HSEsol predicts that hexagonal Na3Bi2P3O12 (space group No. 176) has a V/N of 13.5 A^3/atom. PBE predicts that B2 MgLu (space group No. 221) has a V/N of 25.9 A^3/atom. Experimentally, it has a volume of 25.89 Å³/atom (diffraction). r2SCAN predicts that tetragonal Rb4OCl2 (space group No. 139) has a V/N of 34.4 A^3/atom. r2SCAN gives hexagonal-phase YNaF4 (space group No. 174) a V/N of 12.0 A^3/atom. r2SCAN gives tetragonal HfFe4N5 (space group No. 82) a V/N of 11.7 A^3/atom. PBE gives K2Y2H7 (space group R-3m) a V/N of 15.5 A^3/atom. PBE gives Cs2NaSe2 (space group I4/mmm) a V/N of 38.7 A^3/atom. r²SCAN+U predicts that orthorhombic CrSbO4 (space group No. 65) has a V/N of 10.8 A^3/atom. PBE gives CsIrTe2 (space group R-3m) a V/N of 31.5 A^3/atom. r2SCAN gives tetragonal Li4SiS4 (space group No. 137) a V/N of 19.3 A^3/atom. r²SCAN+D4 gives SCl4 (space group I-43m) a V/N of 26.2 A^3/atom. r2SCAN predicts that C15 Ni2Yb has a V/N of 14.6 A^3/atom. In experiments on Ni2Yb (Fd-3m), the volume is 14.91 Å³/atom (diffraction). r2SCAN gives trigonal W3HfO8 (space group No. 156) a V/N of 11.5 A^3/atom. r2SCAN predicts that trigonal SnLaSbO6 (space group No. 149) has a V/N of 14.3 A^3/atom. PBE gives RuSbS (space group F-43m) a V/N of 22.2 A^3/atom. r2SCAN gives orthorhombic AgYS2 (space group No. 19) a V/N of 22.2 A^3/atom. r2SCAN predicts that tetragonal ReCrB (space group No. 127) has a V/N of 10.5 A^3/atom. r2SCAN gives tetragonal PtBe2S3 (space group No. 131) a V/N of 15.8 A^3/atom. r²SCAN+rVV10 predicts that hexagonal Ni2Rb2Br3Cl3 (space group No. 194) has a V/N of 25.7 A^3/atom. r2SCAN predicts that Pr2MgPtO6 (space group P21/c) has a V/N of 12.3 A^3/atom. r2SCAN gives triclinic Al2Si3O8F2 (space group No. 1) a V/N of 11.8 A^3/atom. r²SCAN+rVV10 gives monoclinic Ir5Sb3Te5Se2 (space group No. 8) a V/N of 22.9 A^3/atom. r2SCAN gives orthorhombic BePO2F3 (space group No. 46) a V/N of 13.9 A^3/atom. PBE gives hexagonal Al2Ru (space group No. 181) a V/N of 14.1 A^3/atom.